DFT results

| formula | symmetry | case | functional | remark | result | expt. |
|---|---|---|---|---|---|---|
| rock-salt TaC | Fm-3m | - | r2SCAN | - | energy of formation -0.73 eV per atom | formation enthalpy = -0.75 eV/atom (298 K) |
| Ge₁₁Si | Cm | - | Tersoff (force field) | - | bulk modulus 77 GPa | - |
| ordered AlSb₀.₅As₀.₅ | P3m1 | fixed Ga₂SbAs cell | PBE | without LO-TO splitting | top optical phonon 342 cm⁻¹ | - |
| BaPbTi2O6 | Imm2 | -1.5% biaxial strain in the (001) plane | PBE0 | - | theoretical band gap 4.41 eV | - |
| CuH | P63mc | - | PBEsol | without LO-TO splitting | top optical phonon 1194 cm⁻¹ | - |
| ordered Zr₀.₅Ti₀.₅O₂ | Pmma | (001) plane strained biaxially by -4.5% | HSE06 | - | theoretical smallest direct gap 4.225 eV | unstrained Zr0.5Ti0.5O2 (alloy, Pbcn): band gap = 3.65 eV (diffuse reflectance at room temperature) |
| Ge2BiSbTe5 | P1 | P1 order with 44% unlike pairs | PBEsol | doubtful: the gap is so narrow that the bands may be crossed or inverted | theoretical band gap 0.08 eV | - |
| ordered Sn₀.₂Si₀.₈C | I-4m2 | under 10 GPa | PBEsol | doubtful | static permittivity 11.0 | - |
| SnGe₂Se₂Te | P-3m1 | - | PBE | doubtful: so small a gap may close between the k-points | theoretical band gap 0.07 eV | - |
| WN | P6₃mc | - | PBEsol | - | density of states within about 0.2 eV of the Fermi level 0.671 states/eV per atom; mean Fermi velocity 3.996 10⁵ m/s | - |
| HfWCo | Fmmm | +0.75% biaxial strain in the (100) plane | CHGNet 0.3.0 (machine-learned potential) | - | volume 15.7 Å³ per atom | - |
| ScAlO₃ | R32 | - | r2SCAN | - | mean electron mass 2.02 electron masses | - |
| NbMo₃S₈ | Pmm2 | biaxially strained by +2.4% in the (010) plane, cell otherwise fixed | GFN1-xTB (tight binding) | doubtful: it relaxed to a cell whose proportions differ from the given one's by over 8% | density of states within about 0.4 eV of the Fermi level 0.331 states/eV per atom; energy relative to the unstrained cell 11.08 meV/atom; mean in-plane stress, positive in tension 3.892 GPa | - |
| Sb₂SeTe₂ | - | two-dimensional crystal, +2.25% in-plane biaxial strain | PBEsol | without LO-TO splitting | top optical phonon 176 cm⁻¹ | - |
| AuBiTe2O8 | P2 | - | PBEsol | - | hole mass (harmonic mean over directions) 2.474 m_e | - |
| Li₂GeTeO₆ | R3 | - | revTPSS | doubtful: it includes the strain energy of another functional's geometry | energy of formation -1.60 eV per atom | - |
| Sr₃VMnO₈ | R3m | (0001) plane strained biaxially by +3% | LDA+U | - | hole mass (harmonic mean over directions) 3.545 m_e; largest spin moment on one atom 1.895 μB | - |
| HfZr2N3 | Immm | - | PBEsol | - | elastic Debye temperature 601.4 K | - |
| AlSb | Pmmn | -1.6% biaxial strain in the (100) plane | PBEsol | - | lowest optical phonon at the zone centre (negative if imaginary) -34.55 cm⁻¹ | - |
| rock-salt BaO | Fm-3m | - | r2SCAN | - | hole mass (harmonic mean over directions) 1.017 m_e | - |
| BiFe₂AlO₆ | R3 | - | PBE | - | volume 11.3 Å³ per atom | - |
| Zr3TaC4 | Pm-3m | - | PBEsol | doubtful | shear modulus (Hill average) 193.6 GPa | - |
| RbLaS2 | R-3m | -2% biaxial strain in the (0001) plane | WC | without LO-TO splitting | top optical phonon 250 cm⁻¹ | - |
| CoAs₂ | Pa-3 | - | PBE | - | density of states within about 0.4 eV of the Fermi level 0.856 states/eV per atom; energy relative to the P21/c structure 183.2 meV/atom | - |
| HfWTi2O8 | Imm2 | - | PBEsol | - | energy of formation -2.89 eV per atom | - |
| zinc-blende CdS | F-43m | - | PBEsol | - | theoretical smallest direct gap 1.008 eV | band gap = 2.42 eV (sphalerite, 298 K) |
| Ba₂LaTaO₆ | R-3 | - | PBE | - | theoretical band gap 3.76 eV | - |
| TiPtSi | F-43m | under uniaxial strain of -0.5% in the [001] direction | GW (G₀W₀@PBEsol) | - | theoretical band gap 1.25 eV | - |
| La3Ti2N3O4 | I-4m2 | -3% biaxial strain in the (001) plane | PBEsol | - | lattice constant a 3.787 Å; lattice constant c 21.16 Å; density 6.768 g/cm³; mean distance to the nearest neighbour 2.127 Å; shortest distance from La to its first shell of neighbours 2.367 Å; longest distance from La to its first shell of neighbours 2.932 Å | - |
| Sc2Ge2Se5 | P-3m1 | - | GW (G₀W₀@PBE) | - | theoretical smallest direct gap 1.087 eV | - |
| Tb₄Fe₇Sn₆ | Im-3m | - | PBE | - | energy of formation -0.17 eV per atom | - |
| ordered ZnSe₀.₂₅Te₀.₇₅ | I-42m | - | SCAN | doubtful: it includes the strain energy of another functional's geometry | energy of formation -0.54 eV per atom | - |